Within DFT (r2SCAN), tetragonal Ti2CaBaO6 in #123 (+4.5% biaxial strain in the (110) plane) is found to have a calculated Eg^dir of 2.053 eV.

Within DFT (PBEsol), Au2Bi in Fd-3m is found to have an atomic volume of 21 Å³ per atom. Experiment gives Au2Bi (Fd-3m) a volume of 20.87 Å³/atom (diffraction).

Within DFT (PBEsol), trigonal PdPtRb4C4 in #164 (+3% biaxial strain in the (0001) plane, other dimensions held) is found to have a lowest ω_opt(Γ) (< 0 if imaginary) of 32.06 cm⁻¹.

Within DFT (PBEsol), MoTiC2 in P-6m2 (remark: without LO-TO splitting) is found to have a highest optical phonon frequency at Γ of 710 cm⁻¹.

Within GW (G0W0 from PBE), trigonal GaInP2 in #156 (+4.5% shear strain between [11-20] and [1-100]) is found to have a calculated Eg^dir of 1.217 eV. Measurements on unstrained Ga0.5In0.5P (alloy, F-43m) find a band gap of 1.85 eV (direct).

Within MACE-MPA-0 (machine-learned potential), rhombohedral NiFeSi2O6 in #148 (+1% biaxial strain in the (0001) plane) is found to have an atomic volume of 11 Å³ per atom.

orthorhombic Sn9Si3O16 in #21 (-1.5% biaxial strain in the (001) plane) was studied in r2SCAN+rVV10 (remark: doubtful), where its orientationally averaged effective hole mass (harmonic average) equals 1.457 m_0.

Within HSE06@PBE, monoclinic LiBO2 in #14 (-2.25% uniaxial strain along [001], other dimensions held) is found to have a calculated Eg^dir of 7.582 eV. Experiment gives unstrained LiBO2 (P21/c) an optical gap of 7.56 eV (vacuum-UV transmission cutoff).

Within TASK, cubic perovskite TiBaO3 is found to have a calculated band gap of 2.6 eV. When it is measured, the band gap is 3.41 eV (thermal gap from high-temperature equilibrium conductivity (above 600 C), conductivity minimum vs PO2).

Within DFT (PBE), orthorhombic NiCoNb2 in #47 (on the lattice of Mo2CoNi) is found to have an electronic DOS in a window of about ±0.2 eV centered on the Fermi energy of 0.931 states/eV per atom and a ⟨vF⟩ of 4.013 10⁵ m/s.

cubic PdNi3 in #225 was studied in DFT (PBE) (remark: without LO-TO splitting), where its highest optical phonon frequency at Γ equals 226 cm⁻¹.

Within DFT (PBE), K3S2O in P3 (+1.6% biaxial strain in the (0001) plane, other dimensions held) is found to have an avg. NN distance rNN of 2.296 Å, a shortest bond length from K to its first coordination sphere of 2.699 Å and a maximum distance from K to its first-shell neighbors of 2.779 Å.

tetragonal TiHfO4 in #119 (+2% biaxial strain in the (001) plane) was studied in DFT (PBEsol), where its lattice strain perpendicular to the (001) planes equals -2.505 %.

quartz (SiO2) in #152 (+2% uniaxial strain along [0001]) was studied in DFT (PBEsol), where its calculated Eg^dir equals 5.944 eV. In experiments on unstrained SiO2 (P42/mnm), the optical gap is 8.75 eV (single crystal, 290 K, optical absorption threshold).

Within rev-vdW-DF2, orthorhombic MoTeO6 in #31 (-1% biaxial strain in the (010) plane) is found to have a lattice constant a of 3.742 Å, a lattice parameter b of 13.72 Å, a c lattice constant of 3.771 Å, a volumetric mass density of 5.482 g/cc, an avg. NN distance rNN of 1.840 Å and a shortest bond length from Te to its first coordination sphere of 1.833 Å.

PdCuPtSn in F-43m (on the lattice of AgCuPtSn) was studied in DFT (PBE), where its avg. NN distance rNN equals 2.796 Å and its mean bond length between the Pd site and its 8 nearest neighbours equals 2.796 Å.

Within DFT (LDA), trigonal Pt3TeSe5 in #157 is found to have an electronic DOS in a window of about ±0.2 eV centered on the Fermi energy of 0.295 states/eV per atom.

Within PET-OMat-S (machine-learned potential), CrVO4-type FePO4 is found to have an atomic volume of 11 Å³ per atom. Measurements on FePO4 (P3121) find a volume of 13.66 Å³/atom (293 K, diffraction).

rock-salt WN was studied in DFT (LDA), where its atomic volume equals 10 Å³ per atom. Experiment gives WN (P-6m2) a volume of 10.23 Å³/atom (diffraction).

cubic BaF2 in Fm-3m was studied in MACE-MPA-0 (machine-learned potential) (remark: without LO-TO splitting), where its highest optical phonon frequency at Γ equals 242 cm⁻¹. Experiment gives it a highest zone-centre phonon of 240.9 cm⁻¹ (fluorite, single crystal, 300 K, Raman spectroscopy).

Within HSEsol, tetragonal TiZrBa2O6 in #99 (-3% biaxial strain in the (110) plane, other dimensions held) is found to have a calculated band gap of 4.0 eV. Measurements on unstrained TiZrBa2O6 (alloy, Pm-3m) find a band gap of 3.3 eV (diffuse reflectance).

Within GFN1-xTB (tight binding), rhombohedral AlIn3N4 in #160 is found to have a bulk modulus B0 of 80 GPa.

2H-SiGe (+2.4% biaxial strain in the (10-10) plane, other dimensions held) was studied in GFN1-xTB (tight binding), where its E_strain equals 13.80 meV atom⁻¹ and its mean in-plane normal stress in the tension-positive convention equals 3.684 GPa.

trigonal Cd2Au3 in #164 was studied in DFT (r2SCAN), where its electronic DOS in a window of about ±0.2 eV centered on the Fermi energy equals 0.290 states/eV per atom.